In<sub>2</sub>SSe<sub>2</sub> [C2/m], isolated sheet, 2 ML; r²SCAN+D3(BJ); cleavage energy: 0.3 J/m2
MoSSe [Pmma]; PET-OMat-S+D3(BJ) (machine-learned potential); formation energy: -0.8 eV/atom
Mg4Pt2InAl [P-6m2], (11-20) surface, 11.2 Å film; SG4 (remark: doubtful: it includes the strain energy of another functional's geometry); surface energy: 1.2 J/m2
Au<sub>3</sub>Sn<sub>2</sub>Bi<sub>2</sub> intermetallic [C2/m], (110) surface, film thickness 4.0 Å; DFT (r2SCAN); surface energy: 0.5 J/m2
YSc<sub>2</sub>AlO<sub>6</sub> (yttrium scandium aluminum oxide) [R3], Si incorporated on the Al sublattice, sublattice concentration 1/4; DFT (r2SCAN); lattice constant a: 5.294 Å; lattice constant c: 14.14 Å; mean distance from the doped site to its 6 nearest neighbours: 1.838 Å; change in volume per atom: -0.474 %
Ga<sub>2</sub>B<sub>3</sub>N<sub>3</sub>As<sub>2</sub> [Cm], Ge incorporated on the As sublattice (3-fold site), doped with 25% germanium; DFT (PBEsol); density of states within about 0.4 eV of the Fermi level: 0.073 states/eV per atom
TiWCr<sub>2</sub>N<sub>2</sub> (titanium tungsten chromium nitride) [P4mm]; DFT (PBEsol); density of states within about 0.2 eV of the Fermi level: 0.421 states/eV per atom; shear modulus (Hill average): 183.0 GPa; Young's modulus (Hill average): 460.5 GPa; elastic constant C11: 574.3 GPa; elastic constant C12: 269.6 GPa; elastic constant C13: 151.9 GPa
Hg<sub>2</sub>Zn<sub>2</sub>SeTe<sub>3</sub> [P-4m2], In incorporated on the Zn sublattice, sublattice concentration 1/8; hybrid DFT (HSE06) (remark: doubtful: it includes the strain energy of another functional's geometry); substitution energy: 1.1 eV
Rh<sub>2</sub>PdZn<sub>3</sub> intermetallic [P4/mmm]; DFT (r2SCAN); formation energy: -0.5 eV/atom
ZrTiNb<sub>2</sub>Mn<sub>8</sub> intermetallic [P3m1]; DFT (r2SCAN) (remark: doubtful: the cells may be in different spin or electronic states, so their differences needn't come from the stated change); density: 8.103 g/cm³; mean distance to the nearest neighbour: 2.502 Å; lattice constant a: 4.786 Å; lattice constant c: 7.897 Å; mean distance from Zr to its 16 nearest neighbours: 2.854 Å
Bi<sub>3</sub>InSe<sub>6</sub> (bismuth indium selenide) [Cm]; HSE06+D3(BJ); calculated widest gap near the Fermi level: 0.782 eV; calculated gap between filled and empty levels: 0.782 eV [experiment: Bi1.5In0.5Se3 (alloy, R-3m): band gap 0.6 eV (film, optical)]
CdHgMg4S4Se2 [Pm]; DFT (r2SCAN); formation energy: -1.2 eV/atom
Ni<sub>2</sub>Ru<sub>2</sub>Co<sub>4</sub>Si<sub>3</sub>Ge [Pm]; DFT-LDA; magnetic moment: 0.1 μB/atom
D019 WIr<sub>3</sub> (10-11) surface, film thickness 12.9 Å; DFT-LDA; work function: 4.9 eV
Ga<sub>6</sub>PSb<sub>5</sub> [Pm], neutral missing Ga atom (site 2 of 6), 24-atom simulation cell, with respect to the elemental phases; DFT (r2SCAN); formation energy: 2.8 eV
PtNi<sub>6</sub>AgAl<sub>8</sub> intermetallic [Cmmm], neutral missing Ni atom (site 2 of 3), 32-atom host supercell; v2-sregTM; density of states within about 0.4 eV of the Fermi level: 0.359 states/eV per atom
Mg<sub>2</sub>In<sub>4</sub>Ga intermetallic [P1], Sn incorporated on the In sublattice (site 8 of 8), sublattice concentration 1/16; DFT (r2SCAN); substitution energy: 0.1 eV
NbTi<sub>5</sub>C<sub>6</sub> (niobium titanium carbide) [P-3m1]; DFT (r2SCAN); density of states within about 0.4 eV of the Fermi level: 0.199 states/eV per atom
BeSiSb<sub>2</sub> [I-42d], Al incorporated on the Si sublattice, sublattice concentration 1/8; rSCAN (remark: doubtful: it includes the strain energy of another functional's geometry); substitution energy: -0.3 eV
Si<sub>4</sub>CGe<sub>3</sub> [Pmm2], Pb incorporated on the Si sublattice (site 8 of 8), doped with 12.5% lead; hybrid DFT (HSE06); density of states within about 0.4 eV of the Fermi level: 0.106 states/eV per atom
NaBaIrH<sub>6</sub> (sodium barium iridium hydride) [F-43m], neutral missing Ba atom, 72-atom host supercell; hybrid DFT (HSE06); net spin moment of the cell: 2 μB
ordered InAs<sub>0.2</sub>Sb<sub>0.8</sub> (010) surface [Cm], film thickness 4.6 Å; DFT (PBEsol); surface energy: 0.4 J/m2
Ag<sub>2</sub>CrO<sub>2</sub> (silver chromium oxide), (10-10) thin film, thickness ≈ 10 Å, Na substituted for the outermost Ag; hybrid DFT (HSE06); density of states within about 0.2 eV of the Fermi level: 0.120 states/eV per atom; spin polarisation near the Fermi level: 62.07 %; largest spin moment on one atom: 2.573 μB
Pb<sub>3</sub>SeTe<sub>2</sub> (010) surface [C2/c], film thickness 20.2 Å; r²SCAN+rVV10 (remark: doubtful: it includes the strain energy of another functional's geometry); surface energy: 0.5 J/m2
SrPd<sub>2</sub>P<sub>4</sub> (strontium palladium phosphide) [I4/mmm], (100) surface, film thickness 10.3 Å; DFT-LDA (remark: doubtful: it includes the strain energy of another functional's geometry); surface energy: 0.8 J/m2
HfZr<sub>2</sub>C<sub>2</sub>N [P3m1], neutral O interstitial, 24-atom simulation cell, with respect to the elemental phases; TM (remark: doubtful: it includes the strain energy of another functional's geometry); formation energy: -0.2 eV
Hf<sub>2</sub>MnFe<sub>3</sub> intermetallic [R-3m]; hybrid DFT (HSE06); density of states within about 0.4 eV of the Fermi level: 0.311 states/eV per atom; spin polarisation near the Fermi level: 0.34 %; largest spin moment on one atom: 3.033 μB
ordered FeTe<sub>1.5</sub>Se<sub>0.5</sub> [Pm], Mn incorporated on the Fe sublattice (next to 2 Se and 4 Te), sublattice concentration 1/8; mBEEF (remark: doubtful: the moment doesn't fit the electron count, so bands are partly filled on this k-mesh); net spin moment of the cell: 6.596 μB; largest spin moment on one atom: 3.111 μB
Mo6IrCu [Pm-3], neutral Ir vacancy, 32-atom cell; DFT (PBEsol); density of states within about 0.4 eV of the Fermi level: 0.916 states/eV per atom
ZrNbO<sub>4</sub> (zirconium niobium oxide) [C2/m], (001) surface, film thickness 12.8 Å; hybrid DFT (HSE06) (remark: doubtful: a missing or small moment may come from starting with too little spin, or none); calculated band gap: 0.0 eV
PbAt<sub>2</sub> [Cmc2<sub>1</sub>]; DFT-LDA; volume: 42 Å³/atom
Nb5Cr4Fe [P4/mmm], (101) surface, 6.0 Å film; optB88-vdW; work function: 3.5 eV